Formula	Space group	Method	K_0 [GPa]	lab value
FeOCl (iron oxychloride)	Pmmn	HSE06+D3, Reuss's bound, as under hydrostatic pressure	27	bulk modulus 45 GPa (FeOCl type, 6 K, XRD equation of state)
Ti2AlN	P63/mmc	rVV10	156	bulk modulus 169 GPa (powder, synchrotron X-ray diffraction in a diamond anvil cell to about 50 GPa)
tetragonal barium molybdate	-	r²SCAN+rVV10	68	bulk modulus 56 GPa (scheelite, high-pressure synchrotron powder X-ray diffraction)
scheelite-type barium tungstate	-	vdW-DF2, under hydrostatic pressure	58	bulk modulus 57 GPa
Ti2GeC MAX phase	P63/mmc	B3LYP	154	bulk modulus 211 GPa (298 K, compression)
blue gold (AuIn2)	-	PBEsol, Reuss's bound at 300 K, on the crystal relaxed again in that	63	-
chalcopyrite copper aluminum disulfide	-	optB86b-vdW	85	bulk modulus 99 GPa (chalcopyrite)
half-Heusler ZrCoSb	-	RPBE	127	bulk modulus 135 GPa
huntite-type YAB	-	vdW-DF-cx	195	-
WB4 (tungsten tetraboride)	P63/mmc	LAK	300	WB4 (hexagonal hP10, P63/mmc): bulk modulus 262.5 GPa (single crystal, 295 K, single-crystal X-ray diffraction under pressure to 54 GPa)
chalcopyrite silver gallium sulfide	I-42d	B3LYP	57	bulk modulus 72.2 GPa (average of published measurements)
tetragonal cerium vanadate	I41/amd	MS2	109	bulk modulus 125 GPa (zircon, powder, 300 K, high-pressure synchrotron XRD)
face-centered cubic lead	-	RPBE	35	bulk modulus 46 GPa (fcc)
cubic boron arsenide	F-43m	HSEsol	151	bulk modulus 148 GPa (cubic)
Fe3Al	Fm-3m	DFT-PBE	174	bulk modulus 147 GPa (sound velocities)
LuNi2B2C	I4/mmm	DFT-PBEsol	208	-